DFT results

ordered Ti0.5Zr0.5O2 (P-4m2), in the unit cell of HfZrO4
functional: DFT (PBE)
computed band gap: 2.04 eV
expt.: unstrained Ti0.5Zr0.5O2 (alloy, Pbcn): band gap = 3.65 eV (diffuse reflectance at room temperature)

Sn4S5SeTe2 (Cm), (010)-plane biaxial strain: +4.5%
functional: DFT (r2SCAN)
remark: doubtful: the average over energy may be far from the value at the Fermi level itself, and can even change the other way
density of states within about 0.4 eV of the Fermi level: 0.147 states/eV per atom

In2TeSe, sheet, +1.5% biaxial strain in its plane
functional: DFT (LDA)
computed smallest direct gap: 1.084 eV

SrAl2HfO6 (Imm2)
functional: DFT (r2SCAN)
electron effective mass: 1.15 m_e

MgSnO3 (R3c), under an applied pressure of 5 GPa
functional: PBE+D3(BJ)
computed smallest direct gap: 2.419 eV

AlRu (R-3m)
functional: DFT (r2SCAN)
volume: 13.9 Å³/atom
expt.: AlRu (Pm-3m): volume = 13.39 Å³/atom (diffraction)

Y4AgHg2Cd (R-3m)
functional: DFT (r2SCAN)
density: 8.076 g/cm³
mean distance to the nearest neighbour: 3.157 Å
lattice constant a: 5.219 Å
lattice constant c: 25.55 Å
mean distance from the Cd site to its 14 nearest neighbours: 3.409 Å

ordered Cd0.5Zn0.5Te (R3m)
functional: DFT (PBEsol)
volume: 31.0 Å³/atom